First-principles data

6H-SrIrO3 in C2/c, (100) surface / DFT (r2SCAN) / surface energy 1.10 J/m²
monoclinic Fe<sub>2</sub>CoGa<sub>4</sub> in #12 / DFT (r2SCAN) / net magnetic moment 0.00 μB per atom
Ba5Nb5O17 in Immm, neutral O vacancy / DFT (r2SCAN) / change of the net moment by a vacancy 0.00 μB
Hf2Ni3Rh3 in Pmmm, (112) surface / DFT (r2SCAN) / surface energy 2.31 J/m²
tetragonal YCu<sub>4</sub>Al<sub>2</sub> in #139 / DFT (r2SCAN) / net magnetic moment 0.00 μB per atom
monoclinic Bi<sub>7</sub>Cu<sub>16</sub>CrO<sub>32</sub> in #5 / r2SCAN+U / density 7.93 g/cm³ / energy above competing phases 67 meV/atom
orthorhombic Nd<sub>3</sub>Zn<sub>4</sub>Si<sub>4</sub> in #71 / revTPSS (remark: 4f moments left out) / net magnetic moment 0.00 μB per atom
cubic BAs in #216 / r2SCAN+rVV10 / volume 13.6 Å³ per atom [experimental value: volume = 13.63 Å³/atom (diffraction)]
Zn2GaO2N in Cmc21, F on O's site / a hydrogen-like model (on r2SCAN+rVV10's band mass) (remark: a hydrogen-like estimate) / defect's deepest level by HSE06, from the nearer band edge 0.03 eV / dopant donor level below the conduction-band bottom, by HSE06 0.03 eV
trigonal MgAs<sub>2</sub>O<sub>6</sub>(10-12) surface in #162 / DFT (r2SCAN) / adsorption energy of H2O on a metal or metalloid ion -1.20 eV / adsorption energy of CO on a metal or metalloid ion -0.49 eV / adsorption energy of CO on a metal or metalloid ion less that of H2O 0.71 eV
orthorhombic Ba<sub>4</sub>Nb<sub>14</sub>O<sub>23</sub> in #65 / DFT (r2SCAN) / density 6.83 g/cm³ / energy above competing phases -2 meV/atom / cohesive energy 6.74 eV/atom / states at Fermi level 0.24 per eV per atom
tetragonal AgCu<sub>2</sub>PSe<sub>4</sub>(102) surface in #121 / r2SCAN+rVV10 / surface energy 0.50 J/m²
chrysoberyl (BeAl<sub>2</sub>O<sub>4</sub>) / hybrid DFT (HSE06) / calculated band gap 8.38 eV [experimental value: band gap = 9.0 eV (single crystal, 300 K, estimate from VUV reflection and luminescence excitation spectra)]
orthorhombic Zr<sub>3</sub>BiO in #63 / DFT (r2SCAN) / volume 18.9 Å³ per atom
CaLa2Sb2 in P4/mbm / DFT (r2SCAN) / mean energy of a set of vacancies 1.76 eV
HoNiIr in Imma / DFT (r2SCAN) / bulk modulus 178 GPa
rhombohedral BaAl<sub>2</sub>O(BO<sub>3</sub>)<sub>2</sub> in #155 / G₀W₀@r2SCAN / calculated band gap by G0W0 8.02 eV [experimental value: optical gap = 6.19 eV]
orthorhombic Ra<sub>2</sub>IrO<sub>5</sub> in #62 / hybrid DFT (HSE06) / calculated band gap 1.88 eV
tetragonal Cs<sub>5</sub>Hg<sub>19</sub> in #87 / r2SCAN+rVV10 / elongation of the equilibrium shape 1 / flatness of the equilibrium shape 1.023 / formation energy of a 5 nm particle -0.150 eV per atom
hexagonal Lu<sub>3</sub>Y in #194 / DFT (r2SCAN) / volume 30.4 Å³ per atom
K2BrCl in R-3m, (10-14) surface / DFT (r2SCAN) / ionization potential 6.20 eV
Ba2Pt5Cu5 in Pmmm / DFT (r2SCAN) / shear modulus 56 GPa / Young's modulus 147 GPa
tetragonal Zr<sub>3</sub>SiO<sub>8</sub> in #121 / r2SCAN+rVV10 / net magnetic moment 0.00 μB per atom
orthorhombic PaVO<sub>5</sub> in #57 / hybrid DFT (HSE06) / calculated band gap 3.17 eV